crystal, symmetry, system, functional, remark, calculated electronic band gap [eV], lab value
cubic ordered W0.625Mo0.375, Im-3m, -, PBEsol+DMFT, -, 0.00, -
SbAsS3, Pmn21, -, rVV10, -, 1.06, "SbAsS3 (amorphous): optical gap 1.93 eV (film, 298 K, indirect allowed Tauc fit, as-prepared, optical transmission)"
Ga3In2As4Sb, Cm, -, AK13, -, 0.68, -
monoclinic Zn3Mg3GeSe8, C2/m, -, DFT-LDA, -, 0.00, -
monoclinic Ga2Mg2CaN4, Cm, -, evGW@r2SCAN, -, 3.24, -
WC-type MoP, -, (0001) plane strained biaxially by +1.5%, MS2, -, 0.00, "unstrained MoP (P-6m2): band gap 0 eV (a metal, no gap)"
Al5As4Sb, I-4, +0.8% uniaxial strain along [001], SCAN, -, 1.59, -
rhombohedral CsSbCl6, R-3, "(0001) biaxial strain, ε∥ = +2.4%, ε⊥ = 0", RS-DDH, -, 4.89, -
tetragonal ZrBaN2, I-42d, -, RS-DDH, -, 3.30, "ZrBaN2 (P4/nmm): band gap 1.97 eV (polycrystal, optical absorption edge)"
cubic ZnCuTiMg, F-43m, pressure: 15 GPa, HSE06 hybrid DFT, -, 0.00, -
rhombohedral C5N4, R3c, pressure: 1.5 GPa, HSE06+D3, -, 7.30, -
triclinic SnO2, P1, -, DSH, -, 6.69, SnO2 (P42/mnm): band gap 3.7 eV (n-type)
orthorhombic Bi2GeO5, Cmc21, "(001) biaxial strain, ε∥ = +3%, ε⊥ = 0", HISS, -, 4.45, "Bi2GeO5 (orthorhombic, Cmc21): optical gap 3.35 eV (powder, nanostructure, from absorption edge near 370 nm, nanosheet microflowers, UV-vis diffuse reflectance)"
Mg2HgP2, P3m1, -, DFT-LDA, doubtful: the gap is so narrow that the bands may be crossed or inverted, 0.11, -
tetragonal BiSO, I4/mmm, -, r2SCANh, -, 1.15, -
rhombohedral InAuLi2Cl6, R3, -, DD-r2SCANH, -, 4.70, -